HSE06 predicts that Fr2Sr2BiAs in P21/m has a theoretical minimum direct band gap of 1.49 eV.
HSEsol gives YAgSe2 in I41/amd a theoretical minimum direct band gap of 2.87 eV, a crystallographic density D_x of 6.24 g/cm3 and a formation energy with respect to competing phases of 51 meV atom⁻¹. In experiments on YAgSe2 (orthorhombic, AgErSe2 type, P212121), the density is 5.79 g/cm³ (X-ray density).
HSE06 predicts that tetragonal double perovskite Sr2ZnWO6 has a theoretical minimum direct band gap of 4.73 eV.
r2SCAN+U+rVV10 gives Rb2TiVBr6 in P-3m1 a theoretical minimum direct band gap of 2.04 eV.
r²SCAN gives PbPt2O6 in Pmn21 a theoretical minimum direct band gap of 1.19 eV.
HSE06 predicts that Ca2ZnN2 in I4/mmm has a theoretical minimum direct band gap of 1.94 eV, a crystallographic density D_x of 3.59 g/cm3 and a formation energy with respect to competing phases of -97 meV atom⁻¹. When Ca2ZnN2 (I4/mmm) is measured, the smallest direct gap is 1.9 eV (crystalline Ca2ZnN2, powder).
HSE06 predicts that γ-Ag2WO4 in Fd-3m has a theoretical minimum direct band gap of 3.31 eV. Experiment gives it a band gap of 3.21 eV (powder, diffuse reflectance).
HSE06 gives Na2LiFeF6 in Fm-3m a theoretical minimum direct band gap of 5.11 eV and a crystallographic density D_x of 3.14 g/cm3.
r²SCAN gives Rb2FeO3 in C2/c a theoretical minimum direct band gap of 1.14 eV.
r2SCAN+D4 predicts that La(OH)3·H2O in P21 has a theoretical minimum direct band gap of 4.95 eV.
HSEsol gives BaCu2GeSe4 in P3221 a theoretical minimum direct band gap of 1.72 eV, a crystallographic density D_x of 5.57 g/cm3 and a formation energy with respect to competing phases of -27 meV atom⁻¹. When BaCu2GeSe4 (P3221) is measured, the band gap is 1.88 eV (powder). When BaCu2GeSe4 (trigonal, P31) is measured, the density is 5.451 g/cm³ (from X-ray cell).
HSEsol predicts that KAg2I3 in P21/m has a theoretical minimum direct band gap of 3.29 eV, a crystallographic density D_x of 4.49 g/cm3 and a formation energy with respect to competing phases of 23 meV atom⁻¹.